Experimentally, Nb3Sn (Cr3Si type, Pm-3n) at ambient pressure has a density of 8.92 g/cm³ (from X-ray cell, X-ray density). Within DFT (r2SCAN), Nb3Sn [Pm-3m] (at 1.5 GPa) is found to have an a-axis lattice constant of 4.199 angstrom, a crystallographic density D_x of 8.912 g/cm^3, an avg. NN distance r_NN of 2.969 angstrom, a shortest Nb–X distance (X in the first shell) of 2.969 angstrom, a maximum first-shell Nb–neighbour separation r_max of 2.969 angstrom and a change in cell volume of -0.880 %.

When TiAl2 (Cmmm) is measured, a = 3.959, b = 12.094 Å (diffraction, on the paper's own axes). When unstrained TiAl2 (I41/amd) is measured, the density is 3.512 g/cm³ (X-ray density). Within DFT (PBE), TiAl2 [Cmmm] (-3.6% biaxial strain in the (001) plane) is found to have an a-axis lattice constant of 3.792 angstrom, a b of 11.72 angstrom, a c of 4.112 angstrom, a crystallographic density D_x of 3.702 g/cm^3, an avg. NN distance r_NN of 2.665 angstrom and a shortest Ti–X distance (X in the first shell) of 2.649 angstrom.

Ga₄Al₄N₇As [#6] (1.5 GPa) was studied in DFT (PBE), where its a-axis lattice constant equals 5.670 angstrom, its b equals 3.234 angstrom, its c equals 10.93 angstrom, its crystallographic density D_x equals 4.705 g/cm^3, its avg. NN distance r_NN equals 1.954 angstrom and its shortest As–X distance (X in the first shell) equals 2.263 angstrom.

Within DFT (PBE), ordered NiGe₀.₂₅Si₀.₇₅ [#6] ((001) biaxial strain, ε = +1.5%) is found to have an a-axis lattice constant of 5.335 angstrom, a b of 3.415 angstrom, a c of 5.623 angstrom, a crystallographic density D_x of 6.347 g/cm^3, an avg. NN distance r_NN of 2.315 angstrom and a shortest Ni–X distance (X in the first shell) of 2.291 angstrom.

In the lab, ZnSiO3 (amorphous) shows a density of 3.86 g/cm³ (glass). Within DFT (PBE), ZnSiO3 [Ibam] is found to have an a-axis lattice constant of 9.470 angstrom, a b of 11.01 angstrom, a c of 5.532 angstrom, a crystallographic density D_x of 3.257 g/cm^3, an avg. NN distance r_NN of 1.702 angstrom and a shortest Si–X distance (X in the first shell) of 1.635 angstrom.

the lanthanum aluminum tantalum oxide LaAlTa₂O₈ [#5] ((100) biaxial strain, ε = -1%) was studied in DFT (PBE), where its a-axis lattice constant equals 6.688 angstrom, its b equals 11.70 angstrom, its c equals 4.928 angstrom, its crystallographic density D_x equals 6.827 g/cm^3, its avg. NN distance r_NN equals 1.932 angstrom and its shortest Ta–X distance (X in the first shell) equals 1.924 angstrom.

SrPbHfTiO₆ [#47] ((001) biaxial strain, ε = +1.5%) was studied in DFT (PBEsol), where its a-axis lattice constant equals 4.091 angstrom, its b equals 5.720 angstrom, its c equals 5.603 angstrom, its crystallographic density D_x equals 7.816 g/cm^3, its avg. NN distance r_NN equals 2.148 angstrom and its shortest Ti–X distance (X in the first shell) equals 1.948 angstrom.

Within PBE+U, the cadmium chromium oxide CdCr₄O₉ [#85] is found to have an a-axis lattice constant of 8.477 angstrom and a c of 4.853 angstrom.

GeSi₂N₄ [#9] (-0.8% [010] uniaxial strain) was studied in DFT (PBE), where its a-axis lattice constant equals 6.607 angstrom, its b equals 9.318 angstrom, its c equals 5.729 angstrom, its crystallographic density D_x equals 4.255 g/cm^3, its avg. NN distance r_NN equals 1.761 angstrom and its shortest Si–X distance (X in the first shell) equals 1.727 angstrom.

In experiments on Cr3B4 (Immm), a = 2.949, b = 2.992 Å (powder, X-ray diffraction, on the paper's own axes). In experiments on unstrained Cr3B4 (orthorhombic, D7b type, Immm), the density is 5.8 g/cm³ (calculated from lattice constants). Within DFT (PBE), the chromium boride Cr₃B₄ [#71] ((001) biaxial strain, ε = -1%) is found to have an a-axis lattice constant of 2.889 angstrom, a b of 2.909 angstrom, a c of 13.09 angstrom, a crystallographic density D_x of 6.015 g/cm^3, an avg. NN distance r_NN of 1.921 angstrom and a shortest Cr–X distance (X in the first shell) of 2.132 angstrom.

In the lab, SrNi2As2 (I4/mmm) shows a = 4.154, c = 10.29 Å (ThCr2Si2-type tetragonal, 300 K). the strontium nickel arsenide SrNi₂As₂ [#139] was studied in DFT (PBE), where its a-axis lattice constant equals 4.155 angstrom, its c equals 10.64 angstrom, its crystallographic density D_x equals 6.416 g/cm^3, its avg. NN distance r_NN equals 2.561 angstrom, its shortest Sr–X distance (X in the first shell) equals 3.302 angstrom and its maximum first-shell Sr–neighbour separation r_max equals 4.155 angstrom.

Ag₃Cu₃Sn₂ intermetallic [#6] was studied in DFT (LDA), where its a-axis lattice constant equals 4.936 angstrom, its b equals 4.467 angstrom, its c equals 5.644 angstrom, its crystallographic density D_x equals 10.03 g/cm^3, its avg. NN distance r_NN equals 2.707 angstrom and its ∠(a, c) of the conventional cell equals 91.12 °.

VMo₃Ge₄Si₄ [#44] ((001) biaxial strain, ε = -1.2%) was studied in DFT (PBE), where its a-axis lattice constant equals 4.556 angstrom, its b equals 9.113 angstrom, its c equals 8.133 angstrom, its crystallographic density D_x equals 7.295 g/cm^3, its avg. NN distance r_NN equals 2.611 angstrom and its shortest Si–X distance (X in the first shell) equals 2.587 angstrom.

Within PBE+D3(BJ), Mo₃ReS₄Se₄ [#156] ((0001) biaxial strain, ε = -2.25%) is found to have an a-axis lattice constant of 3.157 angstrom, a c of 24.78 angstrom, a crystallographic density D_x of 7.130 g/cm^3, an avg. NN distance r_NN of 2.442 angstrom, a shortest Se–X distance (X in the first shell) of 2.506 angstrom and a maximum first-shell Se–neighbour separation r_max of 2.513 angstrom.

Within DFT (PBE), ordered Sn₀.₂₅Si₀.₇₅O₂ [#5] (10 GPa) is found to have an a-axis lattice constant of 6.546 angstrom, a b of 6.406 angstrom, a c of 6.695 angstrom, a crystallographic density D_x of 3.916 g/cm^3, an avg. NN distance r_NN of 1.653 angstrom and a shortest O–X distance (X in the first shell) of 1.615 angstrom.

A 2D sheet of cobalt dichloride (CoCl₂) was studied in DFT (PBEsol), where its a-axis lattice constant equals 3.423 angstrom, its avg. NN distance r_NN equals 2.384 angstrom, its thickness between the outermost atoms equals 2.668 angstrom, its shortest Co–X distance (X in the first shell) equals 2.384 angstrom and its maximum first-shell Co–neighbour separation r_max equals 2.384 angstrom.

Experiment gives unstrained Mn3Ir (L12 (AuCu3 type), Pm-3m) a density of 11070 kg/m³. Mn₃Ir intermetallic [#194] (-0.75% [1-100] uniaxial strain) was studied in DFT (PBE), where its a-axis lattice constant equals 5.141 angstrom, its c equals 4.047 angstrom, its crystallographic density D_x equals 12.73 g/cm^3, its avg. NN distance r_NN equals 2.456 angstrom, its shortest Mn–X distance (X in the first shell) equals 2.419 angstrom and its maximum first-shell Mn–neighbour separation r_max equals 2.753 angstrom.

Experimentally, SnTe (Fm-3m) has a = 6.313 Å (powder X-ray diffraction) and a density of 6.445 g/cm³ (single crystal, 300 K). rock-salt SnTe [Fm-3m] was studied in DFT (PBEsol), where its a-axis lattice constant equals 6.281 angstrom, its crystallographic density D_x equals 6.603 g/cm^3 and its avg. NN distance r_NN equals 3.140 angstrom.

Within DFT (PBEsol), CdMnSeTe [#8] is found to have an a-axis lattice constant of 18.83 angstrom, a b of 4.376 angstrom, a c of 8.679 angstrom, a crystallographic density D_x of 5.336 g/cm^3, an avg. NN distance r_NN of 2.600 angstrom and a ∠(a, c) of the conventional cell of 102.6 °.

the niobium vanadium nitride Nb₂VN₃ [#187] ((0001) biaxial strain, ε = +3.6%) was studied in DFT (r2SCAN), where its a-axis lattice constant equals 2.997 angstrom, its c equals 16.61 angstrom, its crystallographic density D_x equals 7.165 g/cm^3, its avg. NN distance r_NN equals 2.207 angstrom, its shortest Nb–X distance (X in the first shell) equals 2.231 angstrom and its maximum first-shell Nb–neighbour separation r_max equals 2.252 angstrom.

When CrCo2Al (Fm-3m) is measured, a = 5.735 Å (L2_1). L21 CrCo₂Al was studied in DFT (PBEsol), where its a-axis lattice constant equals 5.636 angstrom, its crystallographic density D_x equals 7.302 g/cm^3, its avg. NN distance r_NN equals 2.441 angstrom, its shortest Co–X distance (X in the first shell) equals 2.441 angstrom and its maximum first-shell Co–neighbour separation r_max equals 2.441 angstrom.

the gallium lutetium aluminum oxide Ga₂LuAlO₆ [#146] was studied in DFT (PBE), where its a-axis lattice constant equals 5.186 angstrom, its c equals 13.58 angstrom, its crystallographic density D_x equals 6.889 g/cm^3, its avg. NN distance r_NN equals 1.958 angstrom, its shortest Lu–X distance (X in the first shell) equals 2.148 angstrom and its maximum first-shell Lu–neighbour separation r_max equals 2.348 angstrom.

ordered Hf₀.₇₅Zr₀.₂₅O₂ [#65] (5 GPa) was studied in DFT (r2SCAN), where its a-axis lattice constant equals 7.097 angstrom, its b equals 10.04 angstrom, its c equals 3.549 angstrom, its crystallographic density D_x equals 9.915 g/cm^3, its avg. NN distance r_NN equals 2.168 angstrom and its shortest Hf–X distance (X in the first shell) equals 2.164 angstrom.

In2GaPAs2 [Cm] was studied in DFT (PBEsol), where its a-axis lattice constant equals 13.74 angstrom, its b equals 4.152 angstrom, its c equals 5.881 angstrom, its crystallographic density D_x equals 5.250 g/cm^3, its avg. NN distance r_NN equals 2.457 angstrom and its ∠(a, c) of the conventional cell equals 115.2 °.